LaRhC2 (P41): calculated and measured properties

### Lattice constant a
| source | value | notes |
|---|---|---|
| r2SCAN | 3.981 Å | calculated |
| expt. | 3.97 Å | tetragonal CeRhC2-type, powder XRD |

### Lattice constant c
| source | value | notes |
|---|---|---|
| r2SCAN | 15.32 Å | calculated |
| expt. | 15.331 Å | tetragonal CeRhC2-type, powder XRD |